{"compound": "WTe2", "space_group": "Pmn21", "system": "sheet, 1 layer", "method": "GGA-PBE", "work function Φ [eV]": 3.6, "lab value": "WTe2 (Pmn21): work function = 4.9 eV ((001) face, laser ARPES)"}
{"compound": "AlVC₂(10-10) surface", "space_group": "P6₃mc", "system": "11.4 Å film", "method": "LDA", "remark": "doubtful", "work function Φ [eV]": 5.4}
{"compound": "CoNiGeSi(010) surface", "space_group": "Pmc2₁", "system": "5.8 Å film", "method": "GGA-PBEsol", "work function Φ [eV]": 4.4}
{"compound": "CaPd₂As₂(100) surface", "space_group": "I4/mmm", "system": "6.4 Å film", "method": "GGA-PBEsol", "work function Φ [eV]": 4.1}
{"compound": "TiRuO₄(010) surface", "space_group": "Cmmm", "system": "13.2 Å film", "method": "r²SCAN+rVV10", "work function Φ [eV]": 6.0}
{"compound": "SrGa₄(100) surface", "space_group": "I4/mmm", "system": "4.4 Å film", "method": "PBE+D3(BJ)", "work function Φ [eV]": 3.8}
{"compound": "ZrC", "system": "(110)-cut slab, about 8 Å thick, with Ti for the outermost Zr", "method": "GGA-PBE", "work function Φ [eV]": 4.1}
{"compound": "Ni₂In₃(0001) surface", "space_group": "P-3m1", "system": "5.2 Å film", "method": "LDA", "work function Φ [eV]": 4.6}
{"compound": "In", "system": "(0001)-cut slab, about 14 Å thick", "method": "r²SCAN", "work function Φ [eV]": 4.0}
{"compound": "PtNiAl₂(100) surface", "space_group": "P2₁", "system": "9.5 Å film", "method": "r²SCAN+rVV10", "work function Φ [eV]": 4.6}
{"compound": "RbHg₂(100) surface", "space_group": "Imma", "system": "8.0 Å film", "method": "r²SCAN", "work function Φ [eV]": 2.6}
{"compound": "LaBi2", "space_group": "Cmce", "system": "(110) surface, 9.2 Å film", "method": "GGA-PBEsol", "work function Φ [eV]": 3.5}
{"compound": "ordered Sc₀.₆In₀.₄N(100) surface", "space_group": "C2/m", "system": "9.2 Å film", "method": "PBE0+D3(BJ)", "work function Φ [eV]": 5.3}
{"compound": "ordered Sn₀.₅Si₀.₅(100) surface", "space_group": "I-4m2", "system": "10.7 Å film", "method": "GGA-PBE", "work function Φ [eV]": 4.3}
{"compound": "Ag(111) surface", "system": "9.6 Å film", "method": "revPBE", "work function Φ [eV]": 4.2, "lab value": "work function = 4.5 eV (single crystal, (111) face, 298 K, UPS secondary electron cutoff)"}
{"compound": "TiNiGe", "space_group": "Pnma", "system": "(100) surface, 12.3 Å film", "method": "GGA-PBE", "work function Φ [eV]": 2.9}